Simulation summary

HSE06 hybrid DFT run on Pb6S5Te in C2/m finished: energy of formation = -0.53 eV per atom
r2SCAN+rVV10 run on MgTa2O6 in P42/mnm, Mn substituting for Mg, 1 in 4 (remark: doubtful: differences from other cells or methods may come from unequal k-meshes, smearings or other settings) finished: largest spin moment on one atom = 4.256 μB
HSE06 hybrid DFT run on Sr2FeNbO6 in P21/c, (010) surface, 11.1 Å film (remark: not the ground state) finished: mean distance to the nearest neighbour = 2.016 Å, distance between the film's outermost nuclei = 10.42 Å, shortest distance between two atoms = 1.779 Å
GFN1-xTB (tight binding) run on monoclinic GaB3N2P2 in Cm, no. 8, substitutional Zn on the Ga site (3-fold site), 1 in every 4 substituted finished: density of states within about 0.4 eV of the Fermi level = 0.118 states/eV per atom
HSE06 hybrid DFT run on tetragonal ScMnGe(0 0 1) in P4/nmm, no. 129, 13.4 Å thin film (remark: doubtful) finished: work function = 2.91 eV
DFT (PBEsol) run on hexagonal Ti3C2As in P6_3/mmc, no. 194, substitutional B on the C site, 1 in every 16 substituted finished: density of states within about 0.4 eV of the Fermi level = 0.429 states/eV per atom
HSEsol run on AuAg2In in P-3m1, (11-20) surface, 9.1 Å film finished: work function = 4.30 eV
DFT (PBEsol) run on rhombohedral Sc3In3AlN7 in R3m, no. 160, neutral Sc-on-In antisite (site 2 of 3), relative to the pure elements, supercell of 42 atoms finished: defect formation energy = -4.57 eV
r2SCAN meta-GGA run on tetragonal Pd6NiCu in P4/mmm, no. 123, substitutional Fe on the Ni site, 1 in every 4 substituted finished: lattice constant a = 3.842 Å, lattice constant c = 7.660 Å, mean distance from the doped site to its 12 nearest neighbours = 2.706 Å, change in volume per atom = 0.318 %
r2SCAN+D3(BJ) run on hexagonal bismuth selenobromide in P6_3mc, no. 186, 2D sheet, layer count 2 finished: theoretical band gap = 1.57 eV [expt.: bulk BiSeBr (Pnma): band gap = 1.5 eV (experimental value quoted from Springer Materials)]
HSE06 hybrid DFT run on cubic PtGeTe in P2_13, no. 198 finished: theoretical band gap = 0.50 eV
HSEsol run on TaNb11, (001) slab, thickness t ≈ 15 Å finished: work function = 3.61 eV
DFT (PBEsol) run on Sc2Ag2C, (11-20) slab, approximately 10 Å thick, indexed in the ordered unit cell, with Mg on the outermost Sc sites finished: mean distance to the nearest neighbour = 2.367 Å, height between the outermost atoms = 7.928 Å, distance from a replaced site to the nearest atom of the rest of the film = 2.132 Å
r2SCAN meta-GGA run on tetragonal WV2O6 in P4_2/mnm, no. 136, substitutional Se on the vanadium site, 1 in every 8 substituted finished: lattice constant a = 4.648 Å, lattice constant c = 8.969 Å, mean distance from the doped site to its 6 nearest neighbours = 2.080 Å, change in volume per atom = 2.371 %
r2SCAN+SOC run on ScHfP2 in R-3m, (10-10) surface, 4.2 Å film (remark: doubtful: it includes the strain energy of another functional's geometry) finished: surface energy = 1.49 J/m²
PET-OMat-S+D3(BJ) (machine-learned potential) run on triclinic HfSSe in P1, no. 1, substitutional P on the Se site (site 1 of 5), 1 in every 10 substituted finished: substitution energy = 1.93 eV
SG4 run on monoclinic HfSn4S9Se in Cm, no. 8, 2D sheet, 1 ML finished: ionization potential = 6.07 eV
SCAN+rVV10 run on monoclinic strontium metavanadate(1 1 0) in C2/m, no. 12, 10.0 Å thin film (remark: doubtful: it includes the strain energy of another functional's geometry) finished: surface energy = 0.68 J/m²
HSE06+D3(BJ) run on ZrSnS2Se2 in C2/m, Te substituting for Se (next to 1 Sn and 2 Zr), 1 in 8 finished: substitution energy = 0.78 eV
HSE06+D3 run on monoclinic PtS2Cl2 in C2/m, no. 12, 2D sheet, layer count 3 finished: electron affinity = 6.01 eV
r2SCAN meta-GGA run on ZrPtPd2 in P4/mmm, neutral Pd-on-Zr antisite, 32-atom cell (remark: doubtful: the average over energy may be far from the value at the Fermi level itself, and can even change the other way) finished: density of states within about 0.4 eV of the Fermi level = 0.395 states/eV per atom
BEEF-vdW run on hexagonal NbCo(10-10) in P6_3/mmc, no. 194, 12.9 Å thin film finished: density of states within about 0.2 eV of the Fermi level = 1.351 states/eV per atom
HSE06 hybrid DFT run on InAl2P2As, (100) slab, approximately 8 Å thick, indexed in the ordered unit cell, with Sb on the outermost As sites finished: ionization potential = 5.27 eV
rVV10 run on cubic NbPdCu4 in F-43m, no. 216, neutral Cu-on-Pd antisite, relative to the pure elements, supercell of 24 atoms (remark: doubtful: it includes the strain energy of another functional's geometry) finished: defect formation energy = 1.06 eV
optB88-vdW run on orthorhombic Mo2AlSiGe2 in Amm2, no. 38 (remark: doubtful: it includes the strain energy of another functional's geometry) finished: energy of mixing from MoAlGe and MoSiGe in the I4mm structure = -17.44 meV/atom
SevenNet-l3i5 (machine-learned potential) run on trigonal NaMgCuF6(11-20) in P312, no. 149, 5.1 Å thin film finished: surface energy = 0.48 J/m²
r2SCAN+D4 run on hexagonal RbZnP(11-20) in P6_3/mmc, no. 194, 6.1 Å thin film finished: surface energy = 0.56 J/m²
DFT (PBEsol) run on CsCl-type PdCu, substitutional Mg on the Pd site, 1 in every 16 substituted finished: density of states within about 0.4 eV of the Fermi level = 0.671 states/eV per atom
r2SCAN+SOC run on cubic TiAuAl(1 1 0) in F-43m, no. 216, 12.8 Å thin film finished: work function = 4.18 eV
r2SCAN meta-GGA run on triclinic sodium orthogermanate in P-1, no. 2, substitutional H on the O site (site 2 of 4), 1 in every 16 substituted finished: substitution energy = 5.69 eV
HSE06 hybrid DFT run on orthorhombic NaLi2BiO4 in Fmmm, no. 69 finished: theoretical band gap = 2.47 eV
r2SCAN meta-GGA run on orthorhombic KCuS(0 0 1) in Pnma, no. 62, 9.3 Å thin film finished: electron affinity = 2.20 eV